DFT results

Calculations on Li3Ni2Si3 (Pn-3m) with PBE yield a net spin moment of 0.0 μ_B/atom.
With r2SCAN, we obtain for CrH2V (C2/m) an enthalpy of formation of -0.1 eV per atom.
With PBE, we obtain for CuNbO3 (C2/m) an atomic volume of 14 Å³/atom. Experimentally, it has a volume of 13.54 Å³/atom (diffraction).
With r2SCAN, we obtain for H4Na2Pd (I4/mmm) a crystallographic density Dx of 2.87 g/cm^3 and a cohesive energy of 2.54 eV per atom.
Calculations on tetragonal BaCu2S2 with HSE06 yield a calculated smallest valence-to-conduction band separation at the same k-point of 1.45 eV. As measured, BaCu2S2 (α, Pnma) has a band gap of 2.3 eV.
Calculations on KPbCl5 (I4mm) with r2SCAN yield a crystallographic density Dx of 1.72 g/cm^3, a signed distance to the hull of all other phases (positive above) of 165 meV atom⁻¹ and a cohesive energy of 2.59 eV per atom.
Calculations on PbSrTe2 (R-3m) with r2SCAN yield an atomic volume of 37 Å³/atom.
Calculations on In2Ni3 (Pnma) with r2SCAN yield an enthalpy of formation of -0.1 eV per atom.